Computed values

Compound & Symmetry & System & experiment & Theory & Remark & ΔH$_f$ [eV/atom] \\
\hline
SnSSe & C2/m & freestanding sheet, layer count 1 & - & PET-MAD-S 1.6+D3(BJ) (machine-learned potential) & - & -0.44 \\
hexagonal WO$_3$ & P6/mmm & - & WO3 (P21/c): formation enthalpy = -201.45 kcal/mol (298 K, yellow form) & PBE & - & -2.12 \\
CoCuSi2 & Pmc21 & - & - & PBE & - & -0.23 \\
demicheleite-(I) (BiSI) & Pnma & - & formation enthalpy = -116.3 kJ/mol (powder, 298 K, decomposition pressure measurements) & PBEsol & - & -0.53 \\
Zr$_2$Ti$_2$Te$_5$Se$_3$ & - & freestanding sheet & - & PET-OMat-S (machine-learned potential) & - & -0.94 \\
ordered In$_{0.5}$Ga$_{1.5}$O$_3$ & R3 & - & - & PBE & - & -1.71 \\
VNbCN & P3m1 & - & - & PET-OMat-S (machine-learned potential) & - & -0.68 \\
Ag3PO4 & P-43n & - & formation enthalpy = -1005 kJ/mol, or -1.302 eV/atom (298 K) & SevenNet-l3i5 (machine-learned potential) & - & -1.07 \\
Bi$_2$InSbTe$_6$ & Cm & freestanding sheet, layer count 1 & - & LDA & doubtful: it includes the strain energy of another functional's geometry & -0.13 \\
Pt2CuAl6 & P-3m1 & - & - & r2SCAN & - & -0.72 \\
InGa2Al2As5 & R3m & - & - & PBEsol & - & -0.32 \\
ReWMoO9 & P3m1 & - & - & PBEsol & - & -1.95 \\
Hf$_2$SiGeO$_8$ & Cmmm & - & - & PBE & - & -2.64 \\
vulcanite (CuTe) & - & - & formation enthalpy = -23.5 kJ/mol (give or take 0.016, at 298 K, from the electromotive force of cells) & PW91 & doubtful: it includes the strain energy of another functional's geometry & -0.03 \\
In2Ga3AsN4 & P1 & - & - & PBEsol & - & -0.19 \\
Ga$_2$Al$_3$P$_2$As$_3$ & Imm2 & - & - & PET-OMAD-S+D3(BJ) (machine-learned potential) & - & -0.37 \\
Na$_2$Se$_3$ & Cmc2$_1$ & - & - & r2SCAN+rVV10 & - & -0.79 \\
Bi$_3$SbSe$_6$ & - & freestanding sheet & - & PBEsol & - & -0.33 \\
Sn$_4$SSe$_2$Te & Pmmm & - & - & LDA & - & -0.36 \\
GeSc2SeTeS2 & Imm2, no. 44 & - & - & PET-OMAD-S (machine-learned potential) & - & -1.18 \\
ordered W$_{0.5}$Mo$_{0.5}$Te$_2$ & Pm & - & - & LDA & doubtful: it includes the strain energy of another functional's geometry & -0.20 \\
Hf$_3$Se$_5$S & P31m & freestanding sheet, layer count 1 & - & r2SCAN+D3(BJ) & - & -1.54 \\
Y$_2$Ni$_2$SiTe & R3m & - & - & PET-OMat-S+D3(BJ) (machine-learned potential) & - & -0.83 \\
HfTiGe$_2$Si$_2$ & C2 & - & - & MACE-MPA-0 (machine-learned potential) & - & -0.43 \\
WMoS2Te2 & Cm & - & - & rev-vdW-DF2 & - & -0.55 \\
SrCd & Pm-3m & - & - & PBEsol & - & -0.32 \\
MgZnSi$_2$O$_6$ & R3 & - & - & MACE-MPA-0 (machine-learned potential) & - & -2.47 \\
TiNb5Cr2C4 & Pm & - & - & PBE & doubtful: it includes the strain energy of another functional's geometry & -0.44 \\
α-CsPbCl$_3$ & - & - & - & r2SCAN & - & -1.75 \\
SnPb3Se4 & Pm-3m & - & - & optB88-vdW & - & -0.65 \\
PbSiGe$_{10}$ & P1 & - & - & RPBE & - & 0.21 \\
zircon-type ZrSiO$_4$ & - & - & formation enthalpy = -2033.4 kJ/mol (zircon) & PBE & doubtful: it includes the strain energy of another functional's geometry & -3.12 \\